Computed values

crystal  symmetry  case  theory  result  expt.
Ca2Ge3O8  R-3m  -  a hybrid's calculation of manganese's light (HSE06 ΔSCF on r²SCAN+U's structure, scaled to measurement)  Mn²⁺ emission energy 1.993 eV  -
cubic Rb₃Pt₄Tl₄  I-43m  -  PBEsol  magnetization M 0.00 Bohr magnetons per atom  -
tetragonal InPS₄  I-4  -  r²SCAN+rVV10  minimum CB to CB+1 separation ΔE_min around the CBM 0.38 eV; electron effective mass in the lightest direction 0.79 m_0; effective electron mass m_n* in the direction of largest mass 0.88 m_0; magnitude of the exchange splitting of the conduction band edge 0.00 eV; splitting between the lowest and next conduction bands at the conduction band minimum 0.51 eV; minimum splitting between the top two valence bands near the VBM 0.42 eV  -
orthorhombic La₃Ni₂Cu₃C  Cmcm  no spin  r²SCAN  formation energy per atom -0.10 eV atom⁻¹  -
zinc-blende InAs  F-43m  -  r²SCAN+rVV10  V/N 28.1 A^3/atom  volume = 27.79 Å³/atom (diffraction)
monoclinic Zn₂V₄O₉  C2/c  -  r²SCAN+U+rVV10  calculated bandgap 1.08 eV  -
tetragonal Mo5Si3  I4/mcm  -  r²SCAN  mass density 8.23 g/cm^3; energy above the convex hull of competing phases -28 meV/atom; E_coh 5.67 eV atom⁻¹; density of states at the Fermi energy 0.50 per eV per atom  density = 8.24 g/cm³ (tetragonal)
triclinic Zn₁₂SnGe₅O₂₄  P1  (01-1) facet  r²SCAN  surface energy σ 1.08 J m-2  -